Calculated properties

tetragonal Li2MgZnN2 (I-42d, No. 122) by r²SCAN → computed energy band gap 2.0 eV
tetragonal WO3 (tungstic oxide) (P4/nmm, No. 129) by HSE → HSE06 Young's modulus 243 GPa, G_HSE06 98 GPa, bulk modulus 156.4 GPa [lab value: WO3 (P21/c): bulk modulus = 27 GPa]
triclinic CuPtF6 (P-1, No. 2) by r2SCAN+U → mean atomic volume 12 Å³/atom [lab value: volume = 12.28 Å³/atom (diffraction)]
orthorhombic LiZrVO4 (Imma, No. 74) by r2SCAN+U+rVV10 → theoretical density 4.37 g cm⁻³, energy relative to the most stable decomposition products 114 meV/atom